{"compound": "V2STe2", "space_group": "P-6m2", "system": "spins ferromagnetic", "method": "TPSS", "net magnetization [μB per atom]": 0.24}
{"compound": "Br4Cd3Cl2", "space_group": "P-1", "system": "(100) biaxial strain, ε = -3.6%", "method": "MACE-MPA-0+D3(BJ) (machine-learned potential)", "cell volume per atom [Å3/atom]": 26.1}
{"compound": "Ca2Pb", "space_group": "Fm-3m", "observed": "Ca2Pb (Pnma): band gap = 0.46 eV (temperature dependence of resistivity)", "method": "HSE06@PBE", "calculated electronic band gap [eV]": 1.11}
{"compound": "AsGa3PSb", "space_group": "Imm2", "method": "PBE+D3", "remark": "doubtful: it includes the strain energy of another functional's geometry", "E_f [eV/atom]": -0.27}
{"compound": "BiCo2CuO4", "space_group": "C2/m", "system": "at a pressure of 10 GPa", "method": "DFT-PBEsol", "remark": "doubtful", "DOS near EF (about ±0.2 eV) [states/eV per atom]": 0.325}
{"compound": "O6SnSr2Ti", "space_group": "I4/m", "system": "+2% axial strain in the [001] direction", "method": "DFT-PBE", "a [angstrom]": 5.622, "c-axis lattice parameter [angstrom]": 8.279, "density [g/cm3]": 5.557, "mean distance to the closest neighbouring atom [angstrom]": 2.122, "minimum distance from Ti to its nearest neighbors [angstrom]": 1.967, "longest Ti bond length in the first coordination shell [angstrom]": 2.023}
{"compound": "Ba2O6TiZr", "space_group": "P4mm", "system": "at a pressure of 6 GPa", "method": "DFT-PBE", "remark": "doubtful: it includes the strain energy of another functional's geometry", "H − H(Pmm2) [meV per atom]": -8.15}
{"compound": "Li16N8OSb2", "space_group": "R-3", "method": "SevenNet-0 (machine-learned potential)", "C44 [GPa]": 66.11, "Poisson's ratio from the Hill-averaged bulk and shear moduli": 0.208, "longitudinal wave velocity of the polycrystalline aggregate [km s⁻¹]": 6.968, "transverse acoustic velocity vT in polycrystalline form [km s⁻¹]": 4.231, "Debye temperature from elastic constants [K]": 646.1}
{"compound": "Ni2O7Rb2Si2", "space_group": "P-31m", "method": "DFT (r2SCAN)", "net magnetization [μB per atom]": 0.00}
{"compound": "GeO8Si2Sn", "space_group": "Cmmm", "system": "(001) in-plane biaxial strain of +1.6%, no out-of-plane cell relaxation", "method": "MACE-MPA-0 (machine-learned potential)", "strain energy per atom [meV per atom]": 6.951, "average in-plane stress (tensile positive) [GPa]": 6.912}
{"compound": "AsCd2Li2N", "space_group": "R3m", "system": "with the lattice vectors of Li2Cd2NP", "method": "DFT-PBEsol", "mean distance to the closest neighbouring atom [angstrom]": 2.299, "⟨dNN⟩ (As site, 8-fold coordination) [angstrom]": 2.591}
{"compound": "BiLi2NbO6", "space_group": "Amm2", "system": "+3% axial strain in the [010] direction", "method": "DFT-PBEsol", "cell volume per atom [Å3/atom]": 15.4}